Computed values

We ran DFT (PBEsol) on Co2PdNiGe4 [Pm] (+2% uniaxial strain along [010]) and found that its longest distance from Ni to its first shell of neighbours is 2.895 Å and its mean transverse strain is -0.769 %. When In2YAlN4 [C2] is calculated with DFT (PBEsol) (remark: doubtful: it relaxed to a cell whose proportions differ from the given one's by over 8%), the volume is 14.6 Å³/atom. We ran rigid-ion Morse (force field) on Ba2ZrTiO6 [P4/mmm] (+1% uniaxial strain along [001], other dimensions held) and found that its energy relative to the unstrained cell is 1.274 meV/atom and its uniaxial stress, positive in tension is 2.892 GPa. We ran DFT (PBEsol) on Sn2GeSi [R3m] (+1.2% biaxial strain in the (0001) plane) and found that its energy relative to the unstrained cell is 3.110 meV/atom and its mean in-plane stress, positive in tension is 1.458 GPa. When In3AlP3Sb [Amm2] (on the lattice of Ga3AlP3Sb) is calculated with DFT (PBE), the mean distance to the nearest neighbour is 2.392 Å and the mean distance from the In site to its 4 nearest neighbours is 2.492 Å. When Ba8As4OH2 [I4/mmm] is calculated with DFT (PBEsol), the mean electron mass is 0.21 m_e. We ran PET-OMat-S (machine-learned potential) on Rh2Co4Ni [Imm2] (-0.8% biaxial strain in the (100) plane) and found that its energy relative to the unstrained cell is 1.814 meV/atom and its mean in-plane stress, positive in tension is -3.110 GPa. We ran r2SCAN meta-GGA on bcc Fe [Im-3m] and found that its density of states within about 0.2 eV of the Fermi level is 0.750 states/eV per atom, its mean Fermi velocity is 4.435 10⁵ m/s, its spin polarisation near the Fermi level is -67.44 %, its largest spin moment on one atom is 2.711 μB, its Drude plasma energy (mean over directions) is 6.953 eV and its resistivity times mean free path, ρλ (mean over directions) is 6.592 10⁻¹⁶ Ω m². Experimentally, it has an ordered moment of 2.2 μB (bcc, for Fe, 0 K, neutron diffraction) and a plasma energy of 4.09 eV (Drude fit by eye to infrared optical constants). When Ga2In3BN6 [Cm] is calculated with DFT (PBE), the volume is 12.7 Å³/atom. When La4PbSb2 [I-42d] is calculated with SevenNet-0 (machine-learned potential), the volume is 33.4 Å³/atom. When GeSi2O6 [C222] (+1.2% biaxial strain in the (001) plane) is calculated with DFT (PBEsol), the lattice constant a is 5.205 Å, the lattice constant b is 9.153 Å, the lattice constant c is 5.581 Å, the density is 2.808 g/cm³, the mean distance to the nearest neighbour is 1.633 Å and the shortest distance from Si to its first shell of neighbours is 1.618 Å. We ran DFT (PBEsol) on wurtzite AlN (+2.4% shear strain between [0001] and [11-20]) and found that its calculated band gap is 4.14 eV. As measured, unstrained AlN (wurtzite, P63mc) has a band gap of 6.2 eV (300 K, direct). We ran DFT (PBE) on In2AlAs3 [P3m1] and found that its energy of formation is -0.31 eV/atom. We ran DFT (PBE) on TaRuIrCo [Pmmm] and found that its lattice constant a is 3.795 Å, its lattice constant b is 3.818 Å, its lattice constant c is 3.870 Å, its density is 15.79 g/cm³ and its mean distance to the nearest neighbour is 2.692 Å. We ran r2SCAN+rVV10 on 1T'-TaTe2 and found that its density of states within about 0.2 eV of the Fermi level is 0.328 states/eV per atom. When MnP-type PtGe is calculated with DFT (PBE), the energy of formation is -0.48 eV/atom. Experiment gives it a formation enthalpy of -91 kJ/mol (by direct synthesis calorimetry).